At the rev-vdW-DF2 level, S$_{5}$Se$_{5}$Sn$_{3}$W$_{2}$ [P3m1] shows a density of 6.290 g/cm³, a mean distance to the nearest neighbour of 2.575 Å, a lattice constant a of 3.600 Å, a lattice constant c of 30.09 Å and a mean distance from the W site to its 6 nearest neighbours of 2.513 Å.
According to rigid-ion Morse (force field), MgO$_{5}$TiZr [Amm2] (+1.5% shear deformation between [100] and [010]) has an energy relative to the unstrained cell of 0.647 meV/atom and a shear stress of 1.081 GPa.
At the DFT-r2SCAN level, Hf$_{2}$MoSi$_{4}$V [Pmmm] shows a density of states within about 0.2 eV of the Fermi level of 0.722 states/eV per atom.
At the PBE+D3(BJ) level, trigonal WReS2Se2 [#164] shows a density of states within about 0.4 eV of the Fermi level of 0.437 states/eV per atom.
According to DFT-PBEsol, GeHfN$_{8}$Si$_{4}$ [F-43m] has a hole mass (harmonic mean over directions) of 1.287 m_e, a shear modulus (Hill average) of 142.8 GPa, a Young's modulus (Hill average) of 363.0 GPa, an elastic constant C11 of 386.1 GPa and an elastic constant C12 of 203.7 GPa.
At the DFT-r2SCAN level, Au$_{3}$Pd [I4/mmm] (+0.75% [001] uniaxial strain) shows a lattice constant a of 4.112 Å, a lattice constant c of 7.985 Å, a density of 17.15 g/cm³, a mean distance to the nearest neighbour of 2.866 Å, a shortest distance from Pd to its first shell of neighbours of 2.866 Å and a longest distance from Pd to its first shell of neighbours of 2.908 Å.
According to PBE+U, F$_{6}$Li$_{2}$V [P4$_{2}$/mnm] has a net magnetic moment of 0.11 μB/atom.
According to DFT-r2SCAN, ZnSnSb2 [I-42d] (at 4 GPa) has a theoretical band gap of 0.52 eV. Experimentally, ZnSnSb2 (I-42d) at ambient pressure has a band gap of 0.4 eV.